FeTe (P63/mmc): calculated and measured properties

### Lattice constant c
| source | value | notes |
|---|---|---|
| experiment | 5.651 Å | NiAs type, 298 K |
| experiment | 5.65 Å | NiAs type |
| experiment | 5.68 Å | NiAs type |
| experiment | 5.662 Å | NiAs type |
| r2SCAN | 5.097 Å | calculated |

### Lattice constant a
| source | value | notes |
|---|---|---|
| experiment | 3.8 Å | NiAs type, composition may deviate from nominal |
| experiment | 3.81 Å | NiAs type (B8) |
| r2SCAN | 4.258 Å | calculated |

### Volume
| source | value | notes |
|---|---|---|
| experiment | 17.67 Å³/atom | diffraction |
| SevenNet-0 (machine-learned potential) | 18.3 Å³/atom | calculated |
| AM05 | 17.12 Å³/atom | calculated |
| PBEsol | 17.29 Å³/atom | calculated |
| WC | 18.76 Å³/atom | calculated |
| rSCAN | 19.85 Å³/atom | calculated |
| r2SCAN | 20.02 Å³/atom | calculated |
| SevenNet-l3i5 (machine-learned potential) | 18.48 Å³/atom | calculated |
| MACE-MPA-0 (machine-learned potential) | 18.5 Å³/atom | calculated |
| r²SCAN+rVV10 | 19.53 Å³/atom | calculated |
| PET-OMat-S (machine-learned potential) | 19.06 Å³/atom | calculated |
| OFR2 | 17.95 Å³/atom | calculated |
| MS-PBEl | 17.85 Å³/atom | calculated |
| optB86b-vdW | 17.97 Å³/atom | calculated |
| LAK | 21.73 Å³/atom | calculated |